DFT results

[HSE06@PBE] HfZrSe4 [P-4m2] (remark: doubtful: the step to a band edge, which was taken from another method's bands, may not hold here): calculated band gap = 0.95 eV
[PBE] YScAl2O6 [P-3m1]: calculated band gap = 3.82 eV
[HSE06] Ba2BiTaO6 [Pmm2]: calculated band gap = 2.89 eV [experiment: Ba2BiTaO6 (R-3): band gap = 3.2 eV (film, 40 nm, optical absorption)]
[revPBE] Hf3 Se8 Zr1 [#12], (100)-plane biaxial strain: +1%: calculated band gap = 0.49 eV